Computed values

GGA-PBEsol predicts that Al substituting for As in Ag3AsO4 (space group P-43n) (1 in 4) has a density of states within about 0.4 eV of the Fermi level of 0.402 states/eV per atom.
HSE predicts that a (111) film of Cs2ThI6 (about 14 Å thick (on the ordered crystal's own axes)) has a theoretical smallest direct gap of 4.024 eV.
GGA-PBEsol predicts that a slab model of the (010) surface of Ag2AlF5 (thickness ≈ 14 Å, indices referred to the ordered cell, Br substituted for the outermost F) has a mean distance to the nearest neighbour of 2.027 Å, a height between the outermost atoms of 14.81 Å and a distance from a replaced site to the nearest atom of the rest of the film of 2.493 Å.
HSE gives the (0 1 0) Na3HoCl6 surface (space group No. 14) (3.6 Å thick layer) a largest spin moment on one atom of 3.924 μB.
HSE predicts that a Rb dopant on a Sr site (RbSr) (6-fold site) in strontium oxyorthosilicate (space group No. 130) (substituted fraction x = 1/12) (remark: doubtful: it includes the strain energy of another functional's geometry) has a substitution energy of 4.97 eV.
HLE17 predicts that a slab model of the (010) surface of Y2GeAs (thickness ≈ 11 Å, indices referred to the ordered cell, Lu substituted for the outermost Y) (remark: doubtful: the run may have ended in a false, metastable or unconverged electronic or spin state) has a work function of 4.63 eV.
r²SCAN gives the (1 1 0) VPdAu surface (space group No. 107) (7.8 Å thick layer) (remark: doubtful) a work function of 4.49 eV.
In the lab, LiAlO2 (P41212) shows a volume of 10.52 Å³/atom (diffraction). HSE gives LiAlO2 (space group I41/amd) a volume of 7.7 Å³ per atom.